First-principles data

With HSE12, we obtain for NbCoRuSi2 (I-4m2, no. 119) (in the NbCoNiSi2 lattice) (remark: doubtful: the cells may be in different spin or electronic states, so their differences needn't come from the stated change) a density of states within about 0.2 eV of the Fermi energy of 0.338 states/eV per atom.
Calculations on WTa2S5Te (P3m1, no. 156) with r²SCAN+D3(BJ) yield a lowest q = 0 optical phonon frequency ν_opt (minus sign if imaginary) of 19.74 1/cm.
Calculations on Rb2AgInCl6 (Fm-3m, no. 225) (in the Rb2AgGaCl6 lattice) with DD-r²SCANH yield a computed smallest direct gap of 3.733 eV.
Calculations on Na2ZnSnSTe3 (Cm, no. 8) with r2SCAN meta-GGA yield a lowest q = 0 optical phonon frequency ν_opt (minus sign if imaginary) of 39.49 1/cm.
Experiment gives HgF2 (Fm-3m) a = 5.54 Å (fluorite type). With rev-vdW-DF2, we obtain for HgF2 (Fm-3m) a volumetric mass density of 9.039 g/cc, an avg. NN distance r_NN of 2.423 Å, a unit cell dimension a of 5.597 Å and an average of the 6 shortest interatomic distances from the Hg site of 2.423 Å.
With MS1, we obtain for Cs4Au2PAs (Amm2, no. 38) an electron band mass of 0.47 m₀.
In the lab, unstrained TiO2 (Pbca) shows a volume of 10.72 Å³/atom (diffraction). With r2SCAN meta-GGA, we obtain for brookite TiO2 (Pbca) (+0.8% uniaxial strain along [001]) a cell volume per atom of 11 Å³/atom.
With HSE06 hybrid DFT, we obtain for LaInC (P4/nmm) a cell volume per atom of 25 Å³/atom.
Calculations on BaYF5 (P4/mmm, no. 123) (-2.25% biaxial (001) strain at constant perpendicular cell length) with DFT (PBEsol) yield a lowest q = 0 optical phonon frequency ν_opt (minus sign if imaginary) of 97.98 1/cm, a mean clamped-ion dielectric constant of 2.776, a n_avg (long-wavelength limit, mean over directions) of 1.666 and an optical birefringence (extraordinary minus ordinary) of -0.022.
Calculations on LaAg2InO4 (P-3m1, no. 164) with HSE06 hybrid DFT yield a volumetric mass density of 6.423 g/cc, an avg. NN distance r_NN of 2.125 Å, a unit cell dimension a of 3.571 Å, a c lattice constant of 12.49 Å and an average of the 2 shortest interatomic distances from the Ag site of 2.063 Å.
Experimentally, Mn4N (Pm-3m) has an ordered moment of 3.53 μB (ε, for Mn, 300 K, corner site Mn I (0,0,0), neutron diffraction). With HSE03, we obtain for antiperovskite Mn4N (Pm-3m, no. 221) a density of states within about 0.2 eV of the Fermi energy of 0.642 states/eV per atom, a spin polarization near E_F of -83.71 % and a maximum local spin moment of 4.189 μB.
With AM05, we obtain for Ag2Ni3Sn2 (R-3m, no. 166) a density of states within about 0.2 eV of the Fermi energy of 0.459 states/eV per atom.